DFT results

Measurements on Nb (Im-3m) find a volume of 18.07 Å³/atom (diffraction). Nb (Im-3m) was studied in r²SCAN, where its volume equals 18.3 Å^3/atom. NbTiO₄ (No. 65) was studied in r²SCAN, where its volume equals 11.1 Å^3/atom. Experiment gives CdO (Fm-3m) a volume of 12.95 Å³/atom (diffraction). CdO (Fm-3m) was studied in PBE, where its volume equals 13.7 Å^3/atom. Within PBEsol, La2NiLiSb4 (P-4m2) is found to have a volume of 24.0 Å^3/atom. Measurements on MgNaBO3 (C2/c) find a volume of 10.02 Å³/atom (295 K, diffraction). MgNaBO₃ (No. 15) was studied in MACE-MPA-0 (machine-learned potential), where its volume equals 10.4 Å^3/atom. As measured, CuS2 (P21) has a volume of 15.46 Å³/atom (293 K, diffraction). Within PBE+D3(BJ), copper disulphide (CuS₂) (No. 194) is found to have a volume of 17.3 Å^3/atom. Within SevenNet-l3i5 (machine-learned potential), HfVCN (No. 160) (-0.5% biaxial strain in the (0001) plane) is found to have a volume of 10.4 Å^3/atom. Within MACE-MPA-0 (machine-learned potential), Al₂CuRu (No. 67) (-2.4% uniaxial strain along [100]) is found to have a volume of 13.3 Å^3/atom. Within r²SCAN, ordered GaP₀.₂₅As₀.₇₅ (No. 38) (-1.5% biaxial strain in the (001) plane) is found to have a volume of 21.7 Å^3/atom. Measurements on unstrained SrTiO3 (Pm-3m) find a volume of 11.85 Å³/atom (diffraction). Within SevenNet-l3i5 (machine-learned potential), cubic strontium titanium oxide (+2.4% biaxial strain in the (001) plane) is found to have a volume of 12.7 Å^3/atom. Within PBEsol, Ru3Co (R-3m) is found to have a volume of 12.7 Å^3/atom. Within PBEsol, Bi₂La (No. 64) is found to have a volume of 32.3 Å^3/atom.